| formula | symmetry | functional | result | observed |
|---|---|---|---|---|
| LiSrB3S6 | Cc | r2SCAN+rVV10 | volume 20.5 Å³/atom | volume = 20.75 Å³/atom (diffraction) |
| LiScSn2 | P4/mmm | DFT-r2SCAN | density 5.61 g/cm³; energy above competing phases 12 meV/atom; cohesive energy 3.52 eV/atom; states at Fermi level 0.39 per eV per atom | - |
| KLiFe2Si4O12 | C2 | r2SCAN+U | volume 11.0 Å³/atom | - |
| TiPdGe | P-62m | DFT-r2SCAN | bulk modulus 163 GPa | - |
| Mn2ZnGa | I4/mmm | DFT-r2SCAN | net moment 0.00 μB/atom | - |
| AlSb2S4Br | C2/m | diffusion Monte Carlo on cohesion (with LDA's fixed nodes, against r2SCAN+rVV10) | correction by diffusion Monte Carlo to the cohesive energy -0.16 eV per atom | - |
| Ba8As5H | I-4 | r2SCAN, harmonic | lowest optical phonon at Γ (negative if imaginary) by r2SCAN -40 cm⁻¹; highest phonon at Γ without the LO shift by r2SCAN 321 cm⁻¹; lowest phonon among the waves that double the cell (negative if imaginary) by r2SCAN -37 cm⁻¹; most imaginary phonon (negative, or 0 if there is none) by r2SCAN -40 cm⁻¹; top of the phonon spectrum by r2SCAN 368 cm⁻¹ | - |
| Ti4Ir3 | I4/mmm | DFT-r2SCAN | density 12.07 g/cm³; energy above competing phases 49 meV/atom; cohesive energy 6.56 eV/atom; states at Fermi level 0.76 per eV per atom | - |